GaAlO₃ (No. 148), under 12 GPa / PBE+D3(BJ) / theoretical Eg: 4.29 eV [experiment: GaAlO3 (alloy, R-3c): band gap 6.45 eV (film, XPS energy-loss onset)]
LuNbO₄ (No. 115) / MS2 (remark: doubtful: it includes the strain energy of another functional's geometry) / ΔEf: -3.01 eV per atom
YSi₂ (No. 191) / LDA / volume: 18.1 Å³ per atom [experiment: volume 17.53 Å³/atom (diffraction)]
LaPb₂TaO₆ (No. 12), +3% isotropic strain within the (001) plane / GGA-PBEsol / volume: 15.5 Å³ per atom
HfZr₂TiO₈ (No. 121), -0.8% [001] uniaxial strain / GGA-PBE / unit cell dimension a: 5.071 Å / lattice parameter c: 10.45 Å / density ρ: 6.633 g/cm^3 / average nearest-neighbor distance ⟨dNN⟩: 1.990 Å / shortest Ti nearest-neighbour distance: 1.861 Å / distance from Ti to its farthest first-shell neighbor: 1.861 Å
La₂YAlO₆ (No. 12) / r2SCAN+rVV10 / hole eff. mass (directional harmonic avg.): 1.355 m₀
CsBe₂BO₃F₂ (No. 155), under 5 GPa / r²SCAN / volume: 12.3 Å³ per atom [experiment: CsBe2BO3F2 (R32) at ambient pressure: volume 13.58 Å³/atom (293 K, diffraction)]
In2AlN3 (Immm), on the lattice of Sc2AlN3 / r²SCAN / bulk modulus: 284 GPa